Q: What does LDA give for tetragonal Ca<sub>2</sub>MgCd (P4/mmm, no. 123) (compare: mixture)?
A: The LDA equilibrium volume is 26.72 A^3/atom and the E<sub>form</sub> calculated within the LDA is -0.246 eV atom⁻¹.

Q: What does LDA give for Zr3Cu3Sb4 (I-43d) (compare: mixture)?
A: The LDA equilibrium volume is 18.77 A^3/atom, the E<sub>form</sub> calculated within the LDA is -0.329 eV atom⁻¹ and the largest magnetic moment on any atom from DFT-LDA is 0.00 μB.

Task: estimate the LDA result for cubic nickel monohydride (NiH) (Fm-3m, no. 225) (compare: elements).
Answer: LDA equilibrium volume 6.00 A^3/atom and E<sub>form</sub> calculated within the LDA -0.219 eV atom⁻¹
Experiment gives it a formation enthalpy of -4.4 kJ/mol.

Task: estimate the LDA result for orthorhombic LuY<sub>2</sub>BeB<sub>5</sub> (Amm2, no. 38) (compare: mixture).
Answer: LDA equilibrium volume 11.82 A^3/atom and E<sub>form</sub> calculated within the LDA -0.523 eV atom⁻¹

Q: What does LDA give for B2 LuAu (Pm-3m, no. 221) (compare: structure)?
A: The LDA equilibrium volume is 20.34 A^3/atom and the E<sub>form</sub> calculated within the LDA is -0.885 eV atom⁻¹.
Experimentally, it has a volume of 21.35 Å³/atom (diffraction).

Task: estimate the LDA result for rhombohedral YbMg(CO<sub>3</sub>)<sub>2</sub> (R-3, no. 148) (compare: mixture).
Answer: LDA equilibrium volume 10.21 A^3/atom and E<sub>form</sub> calculated within the LDA -2.414 eV atom⁻¹

Q: What does LDA give for beta-Ni3Sb (Fm-3m) (compare: mixture)?
A: The LDA equilibrium volume is 12.10 A^3/atom and the E<sub>form</sub> calculated within the LDA is -0.139 eV atom⁻¹.
In experiments on Ni3Sb (Pmmn), the volume is 13.02 Å³/atom (diffraction). In experiments on Ni3Sb (δ, Pmmn), the formation enthalpy is -75.3 kJ/mol.

Q: What does LDA give for tetragonal indium monobismuthide (InBi) (P4/nmm, no. 129) (compare: structure)?
A: The LDA equilibrium volume is 28.47 A^3/atom and the E<sub>form</sub> calculated within the LDA is -0.008 eV atom⁻¹.
When it is measured, the volume is 29.88 Å³/atom (diffraction).

Task: estimate the LDA result for monoclinic RbKSn<sub>4</sub> (Cm, no. 8) (compare: mixture).
Answer: LDA equilibrium volume 31.89 A^3/atom and E<sub>form</sub> calculated within the LDA -0.246 eV atom⁻¹

Q: What does LDA give for orthorhombic ScCoSi<sub>2</sub> (Cmcm, no. 63) (compare: mixture)?
A: The LDA equilibrium volume is 14.18 A^3/atom and the E<sub>form</sub> calculated within the LDA is -0.813 eV atom⁻¹.

Q: What does LDA give for orthorhombic lithium hydrogen phosphate (Li<sub>2</sub>HPO<sub>4</sub>) (Pmn2<sub>1</sub>, no. 31) (compare: mixture)?
A: The LDA equilibrium volume is 9.17 A^3/atom and the E<sub>form</sub> calculated within the LDA is -2.381 eV atom⁻¹.

Task: estimate the LDA result for FeSi-type PtGa (compare: structure).
Answer: LDA equilibrium volume 14.39 A^3/atom and E<sub>form</sub> calculated within the LDA -0.665 eV atom⁻¹
Experimentally, PtGa (P213) has a formation enthalpy of -114.6 kJ/mol (298 K, direct synthesis calorimetry).

Q: What does LDA give for Li8Ca3MgF16 (P4/nmm) (compare: mixture)?
A: The LDA equilibrium volume is 9.58 A^3/atom and the E<sub>form</sub> calculated within the LDA is -3.547 eV atom⁻¹.

Task: estimate the LDA result for orthorhombic V<sub>3</sub>CAs (Cmcm, no. 63) (compare: mixture).
Answer: LDA equilibrium volume 11.44 A^3/atom and E<sub>form</sub> calculated within the LDA -0.608 eV atom⁻¹
As measured, V3CAs (Cmcm) has a volume of 12.21 Å³/atom (diffraction).

Task: estimate the LDA result for trigonal silver(I) perrhenate (AgReO<sub>4</sub>) (P3<sub>1</sub>21, no. 152) (compare: structure).
Answer: LDA equilibrium volume 15.05 A^3/atom and E<sub>form</sub> calculated within the LDA -1.379 eV atom⁻¹
In the lab, AgReO4 (I41/a) shows a formation enthalpy of -176 kcal/mol, or -1.27 eV/atom (298 K). In the lab, AgReO4 (I41/a) shows a volume of 14.18 Å³/atom (297 K, diffraction).

Task: estimate the LDA result for tetragonal TaBe<sub>2</sub>B<sub>2</sub> (I4/mmm, no. 139) (compare: mixture).
Answer: LDA equilibrium volume 8.29 A^3/atom and E<sub>form</sub> calculated within the LDA -0.439 eV atom⁻¹

Q: What does LDA give for BaGe3 (P63/mmc) (compare: mixture)?
A: The LDA equilibrium volume is 23.84 A^3/atom and the E<sub>form</sub> calculated within the LDA is -0.442 eV atom⁻¹.

Q: What does LDA give for cubic MgPtGe (F-43m, no. 216) (compare: structure)?
A: The LDA equilibrium volume is 17.76 A^3/atom and the E<sub>form</sub> calculated within the LDA is -0.595 eV atom⁻¹.

Q: What does LDA give for monoclinic Li<sub>3</sub>(N<sub>3</sub>)Br<sub>2</sub> (C2/m, no. 12) (compare: mixture)?
A: The LDA equilibrium volume is 14.49 A^3/atom and the E<sub>form</sub> calculated within the LDA is -0.990 eV atom⁻¹.

Q: What does LDA give for tetragonal SrIn<sub>3</sub>Ge (I4mm, no. 107) (compare: mixture)?
A: The LDA equilibrium volume is 26.05 A^3/atom and the E<sub>form</sub> calculated within the LDA is -0.295 eV atom⁻¹.

Q: What does LDA give for rhombohedral ZrV<sub>2</sub>H<sub>3</sub> (R-3m, no. 166) (compare: mixture)?
A: The LDA equilibrium volume is 9.17 A^3/atom and the E<sub>form</sub> calculated within the LDA is -0.435 eV atom⁻¹.

Q: What does LDA give for tetragonal platinum monoxide (compare: mixture)?
A: The LDA equilibrium volume is 12.35 A^3/atom and the E<sub>form</sub> calculated within the LDA is -0.485 eV atom⁻¹.
Experiment gives PtO (P42/mmc) a volume of 12.34 Å³/atom (diffraction) and a formation enthalpy of -71.2 kJ/mol (298 K).

Task: estimate the LDA result for orthorhombic WCoB (Pnma, no. 62) (compare: mixture).
Answer: LDA equilibrium volume 9.81 A^3/atom and E<sub>form</sub> calculated within the LDA -0.527 eV atom⁻¹
In experiments on it, the volume is 10.20 Å³/atom (diffraction).

Task: estimate the LDA result for half-Heusler MgCuSn (compare: mixture).
Answer: LDA equilibrium volume 18.71 A^3/atom and E<sub>form</sub> calculated within the LDA -0.214 eV atom⁻¹
When it is measured, the volume is 20.09 Å³/atom (diffraction).

Q: What does LDA give for V2B3 (Cmcm) (compare: mixture)?
A: The LDA equilibrium volume is 7.94 A^3/atom and the E<sub>form</sub> calculated within the LDA is -0.863 eV atom⁻¹.
As measured, it has a volume of 8.41 Å³/atom (diffraction) and a formation enthalpy of -82.5 kcal/mol (298 K).

Q: What does LDA give for tetragonal K<sub>2</sub>CaRhSi (P4/nmm, no. 129) (compare: mixture)?
A: The LDA equilibrium volume is 35.02 A^3/atom and the E<sub>form</sub> calculated within the LDA is -0.492 eV atom⁻¹.

Q: What does LDA give for BaCaPt (Pnma) (compare: mixture)?
A: The LDA equilibrium volume is 28.02 A^3/atom and the E<sub>form</sub> calculated within the LDA is -0.705 eV atom⁻¹.

Task: estimate the LDA result for trigonal YGeI (P-3m1, no. 164) (compare: mixture).
Answer: LDA equilibrium volume 27.57 A^3/atom and E<sub>form</sub> calculated within the LDA -1.048 eV atom⁻¹

Q: What does LDA give for tetragonal thorium(IV) chloride (ThCl<sub>4</sub>) (I4<sub>1</sub>/amd, no. 141) (compare: structure)?
A: The LDA equilibrium volume is 25.49 A^3/atom and the E<sub>form</sub> calculated within the LDA is -2.415 eV atom⁻¹.
In experiments on ThCl4 (I41/amd), the volume is 26.98 Å³/atom (diffraction) and the formation enthalpy is -285 kcal/mol, or -2.47 eV/atom (298 K).

Q: What does LDA give for hexagonal SrCu (P6<sub>3</sub>/mmc, no. 194) (compare: elements)?
A: The LDA equilibrium volume is 28.30 A^3/atom and the E<sub>form</sub> calculated within the LDA is -0.074 eV atom⁻¹.

Q: What does LDA give for InZrS2 (R3m) (compare: mixture)?
A: The LDA equilibrium volume is 20.72 A^3/atom and the E<sub>form</sub> calculated within the LDA is -1.217 eV atom⁻¹.

Task: estimate the LDA result for tetragonal ThNi<sub>2</sub>Si<sub>2</sub> (I4/mmm, no. 139) (compare: structure).
Answer: LDA equilibrium volume 15.15 A^3/atom and E<sub>form</sub> calculated within the LDA -0.908 eV atom⁻¹
As measured, it has a volume of 15.87 Å³/atom (diffraction).